Computed values

1. ordered Sn$_{1.5}$Ge$_{1.5}$N$_{4}$ in Pm, -1% biaxial strain parallel to (001): LDA electron effective mass m* 0.19 mₑ
2. TaW$_{2}$Mo$_{3}$C$_{6}$ in P3m1: r2SCAN V/N 11 Å^3/atom
3. SbFeNAs in R3m: LAK (remark: doubtful: it includes the strain energy of another functional's geometry) ΔE$_{f}$ 0.7 eV/atom
4. La$_{2}$ScFeO$_{6}$ in P4/mmm: LDA magnetic moment per atom 0.2 μB per atom
5. A15 Cr$_{3}$Pt in Pm$\bar{3}$n, Pm-3n symmetry before relaxation: PBEsol V/N 12 Å^3/atom; vs experiment: volume = 13.03 Å³/atom (diffraction)
6. gray As, uniaxial strain ∥ [1$\bar{1}$00]: +2.4%, transverse dimensions constant: LDA total energy per atom referenced to zero strain 5.920 meV per atom, uniaxial normal stress (compression negative) 3.789 GPa
7. cubic perovskite BaBiO$_{3}$: PBEsol electronic density of states near the Fermi level (within about 0.2 eV) 0.163 states/eV per atom, relative total energy (C2/m phase taken as zero) 30.15 meV per atom
8. Sc$_{6}$YN$_{7}$ in R$\bar{3}$m: PET-OMAD-S+D3(BJ) (machine-learned potential) bulk modulus B 199 GPa
9. ScPb$_{2}$SbO$_{6}$ in Fm$\bar{3}$m: HSE06 computed band gap E$_{g}$ 4.1 eV
10. Chevrel-phase Mo$_{6}$PbS$_{8}$, +1.5% biaxial strain parallel to (0001): SevenNet-0 (machine-learned potential) V/N 20 Å^3/atom; vs experiment: unstrained Mo6PbS8 (R-3): volume = 18.63 Å³/atom (diffraction)
11. NbSTe in P-6m2: LDA (remark: doubtful: it includes the strain energy of another functional's geometry) ΔE$_{f}$ -0.8 eV/atom
12. TaNb3N4 in Pmm2: PBE (remark: doubtful: it includes the strain energy of another functional's geometry) ΔE$_{f}$ -1.1 eV/atom
13. HfVAlC in P-3m1, P-3m1 order with 25% unlike pairs: PBE electronic density of states near the Fermi level (within about 0.4 eV) 0.527 states/eV per atom, E − E(P$\bar{3}$m1 order, 0% unlike pairs) 8.612 meV per atom
14. zinc-blende AlAs, +1.6% (110) biaxial strain, out-of-plane dimension fixed: CHGNet 0.3.0 (machine-learned potential) total energy per atom referenced to zero strain 4.914 meV per atom, average in-plane stress (σ$_{xx}$ + σ$_{yy}$)/2 (tensile > 0) 2.046 GPa
15. ordered MoSe$_{1.5}$Te$_{0.5}$ in P3m1, uniaxially strained by -1.5% along [0001]: PBE+D3(BJ) (remark: without LO-TO splitting) highest optical phonon frequency at Γ 343 cm-1
16. beta-MoSi$_{2}$: PBE calculated density 6.231 g cm⁻³, mean distance to the closest neighbouring atom 2.567 Å, cell parameter a 4.611 Å, length of lattice vector c 6.605 Å, mean distance between the molybdenum site and the 10 closest atoms 2.629 Å; vs experiment: density = 6.29 g/cm³ (C40, hexagonal, X-ray), a = 4.613 Å (C40)
17. Ruddlesden-Popper Sr$_{2}$SnO$_{4}$ in I4/mmm, +0.8% biaxial strain parallel to (110): r2SCAN computed smallest valence-to-conduction band gap at the same k-point 3.804 eV; vs experiment: unstrained Sr2SnO4 (Cmce): optical gap = 4.6 eV (roughly, at an unstated temperature, by optical absorption)
18. ordered Sn$_{0.25}$Si$_{0.75}$C in P3m1: PBE cell parameter a 3.217 Å, length of lattice vector c 10.61 Å, calculated density 4.383 g cm⁻³, mean distance to the closest neighbouring atom 1.918 Å, shortest Si nearest-neighbour distance 1.859 Å, longest center-to-vertex distance in the Si coordination polyhedron 1.957 Å
19. NaBiNb$_{2}$O$_{6}$ in P4/mmm, pressurized to 10 GPa: PBE computed band gap E$_{g}$ 0.0 eV
20. RuCo$_{2}$Si$_{6}$ in P$\bar{3}$m1: r2SCAN V/N 13 Å^3/atom
21. Hf2TiCN2 in I4mm: PBEsol electronic density of states near the Fermi level (within about 0.2 eV) 0.315 states/eV per atom
22. PtPdNi$_{2}$Si$_{4}$ in Pm, -1.6% biaxial strain parallel to (001): PET-OMat-S (machine-learned potential) total energy per atom referenced to zero strain 5.084 meV per atom, average in-plane stress (σ$_{xx}$ + σ$_{yy}$)/2 (tensile > 0) -3.800 GPa
23. Sr$_{2}$RuTiO$_{6}$ in P4/mmm, -0.8% biaxial strain parallel to (001): LDA electronic density of states near the Fermi level (within about 0.2 eV) 0.364 states/eV per atom, electron spin polarization in an energy window around E$_{F}$ 11.61 %
24. tetragonal AgInSe$_{2}$: PBE V/N 29 Å^3/atom; vs experiment: volume = 27.00 Å³/atom (diffraction)